First-principles data

TiNiSi2 (space group P4/mmm), -1% biaxial strain in the (001) plane | PBE | atomic volume: 13 A^3/atom
ordered W0.25Mo0.75Se2 (space group P-6m2, No. 187), ε_[1-100] = +1%, uniaxial | PET-MAD-S 1.6+D3(BJ) (machine-learned potential) | atomic volume: 21 A^3/atom
GdCr6Sn6 (space group Cmmm, No. 65) | PBE+U | atomic volume: 19 A^3/atom
Ga3InSb4 (space group Cm) | MACE-MPA-0 (machine-learned potential) | atomic volume: 31 A^3/atom
B1 yttrium antimonide | AM05 | atomic volume: 29 A^3/atom; vs experimental value: volume = 29.28 Å³/atom (diffraction)
PtPdSi2 (space group Pmc21, No. 26), ε_[001] = -2%, uniaxial | PBEsol | atomic volume: 15 A^3/atom
CdHgZnS3 (space group P3m1), -2% biaxial strain in the (0001) plane | PET-MAD-S 1.6 (machine-learned potential) | atomic volume: 23 A^3/atom
ordered Sn0.5Ge0.5 (space group C2/m, No. 12) | PET-OMAD-S (machine-learned potential) | atomic volume: 23 A^3/atom
Zr4Ti2NbMoSi8 (space group Cm, No. 8), ε_[010] = -2.4%, uniaxial | PET-OMat-S (machine-learned potential) | atomic volume: 16 A^3/atom
AuAg2Sn3 (space group Cmmm, No. 65) | PET-OMat-S (machine-learned potential) | atomic volume: 23 A^3/atom
Zn3STe2 (space group I-4m2, No. 119) | Stillinger-Weber (force field) | atomic volume: 25 A^3/atom
CrN (space group I4/mmm) | rVV10 | atomic volume: 9 A^3/atom; vs experimental value: CrN (Fm-3m): volume = 8.92 Å³/atom (diffraction)
In2ZrN2S2 (space group P-6m2, No. 187), at 8 gigapascals | SevenNet-l3i5 (machine-learned potential) | atomic volume: 17 A^3/atom
ordered Ga0.875Al0.125P0.75Sb0.25 (space group Pm, No. 6), ε_biax = -3% in the (001) plane | PBEsol | atomic volume: 21 A^3/atom
wurtzite InP (space group P63mc) | LDA | atomic volume: 25 A^3/atom; vs experimental value: InP (F-43m): volume = 25.41 Å³/atom (diffraction)
Tb2Ni17Si8P (space group Fmmm, No. 69) | PBE | atomic volume: 12 A^3/atom
ordered Sn0.5Si0.5O2 (space group Cc, No. 9) | PBE | atomic volume: 18 A^3/atom
1T-niobium ditelluride (space group P-3m1, No. 164) | PBE+D3(BJ) | atomic volume: 25 A^3/atom; vs experimental value: NbTe2 (C2/m): volume = 26.20 Å³/atom (diffraction)
Hf2NbO6 (space group P-3m1, No. 164), ε_[1-100] = +1.5%, uniaxial | PET-OMAD-S (machine-learned potential) | atomic volume: 10 A^3/atom
zinc blende germanium carbide (space group F-43m, No. 216), ε_biax = -0.75% in the (110) plane | LDA | atomic volume: 12 A^3/atom
zirconium nitride (space group P63/mmc, No. 194), starting from the NiAs-type structure | revPBE | atomic volume: 13 A^3/atom; vs experimental value: ZrN (Fm-3m): volume = 11.99 Å³/atom (diffraction)
hafnium oxide (space group Pa-3, No. 205), at 3 gigapascals | LAK | atomic volume: 11 A^3/atom; vs experimental value: HfO2 (P21/c) at ambient pressure: volume = 11.53 Å³/atom (diffraction)
ordered Si0.125Ge0.875 (space group Amm2, No. 38) | rev-vdW-DF2 | atomic volume: 23 A^3/atom
Ti4CN3 (space group Cmmm), -2% biaxial strain in the (001) plane | GFN1-xTB (tight binding) | atomic volume: 9 A^3/atom
Fe4CoPtNi2 (space group P4/mmm, No. 123) | EAM (force field) | atomic volume: 12 A^3/atom
HfCo6Ge4Si2 (space group P-6m2, No. 187), ε_biax = +1% in the (11-20) plane | r2SCAN | atomic volume: 13 A^3/atom
ordered Ge0.375Si0.625 (space group P3m1, No. 156) | PET-MAD-S 1.6 (machine-learned potential) | atomic volume: 21 A^3/atom
Ba2MnHgS4 (space group P4/mmm, No. 123), AFM stacking of FM (001) layers | PBE | atomic volume: 30 A^3/atom
24R-SiC (space group R3m), +1.5% biaxial strain in the (0001) plane | PBEsol | atomic volume: 11 A^3/atom; vs experimental value: unstrained SiC (24-layer polytype, R3m): volume = 10.37 Å³/atom (diffraction)
WC-type MoN (space group P-6m2), -3% biaxial strain in the (10-10) plane | r2SCAN | atomic volume: 10 A^3/atom; vs experimental value: unstrained MoN (P63mc): volume = 10.01 Å³/atom (diffraction)
Ga2AlSb3 (space group C2/m, No. 12), ε_biax = -2% in the (001) plane | r2SCAN | atomic volume: 23 A^3/atom
Al2AsBi (space group P-4m2, No. 115) | PBEsol | atomic volume: 28 A^3/atom